First-principles data

compound & symmetry & case & functional & volume [A^3/atom] & measured \\
\hline
In7P6As & Cm & - & r²SCAN+D3(BJ)-ATM & 25.8 & - \\
CdMgTe$_{2}$ & P$\bar{4}$m2 & uniaxial strain ∥ [001]: -1.6% & PBE & 35.2 & - \\
Al$_{4}$Ga$_{4}$P$_{7}$As & P3m1 & uniaxial strain ∥ [0001]: -0.5% & PET-OMAD-S (machine-learned potential) & 20.5 & - \\
Mn$_{3}$PbO$_{7}$ & P2$_{1}$/m & - & PBE+U & 11.8 & - \\
InB$_{3}$Al$_{2}$N$_{6}$ & P3m1 & - & PBE & 9.1 & - \\
TaSiCSn & Pmm2 & at 20 GPa & PBE & 15.0 & - \\
Nb$_{4}$CN$_{3}$ & P$\bar{3}$m1 & - & LDA & 10.6 & - \\
BiAs & P6$_{3}$/mmc & - & PBE & 28.0 & - \\
K4SnS4 & P-43m & - & PBE & 31.6 & - \\
ZrOHCl & Pmm2 & - & BLYP & 15.2 & - \\
PbBaSO$_{6}$ & F$\bar{4}$3m & - & MACE-MPA-0 (machine-learned potential) & 16.8 & - \\
hcp Au & P6$_{3}$/mmc & under biaxial strain of +1% in the (11$\bar{2}$0) plane & PBE & 18.0 & unstrained Au (P63/mmc): volume 17.77 Å³/atom (diffraction) \\
Mo2Pt3Pd & Pmm2 & -1% biaxial strain in the (001) plane & PET-MAD-S 1.6 (machine-learned potential) & 14.9 & - \\
GaAl$_{3}$O$_{6}$ & Cm & under biaxial strain of +1.5% in the (010) plane & r²SCAN & 9.9 & - \\
antiperovskite InY$_{3}$C & - & under biaxial strain of -2.4% in the (110) plane & r²SCAN & 22.9 & - \\
fluorite ThO$_{2}$ & - & under biaxial strain of -2% in the (001) plane & PBEsol & 14.0 & unstrained ThO2 (Fm-3m): volume 14.63 Å³/atom (diffraction) \\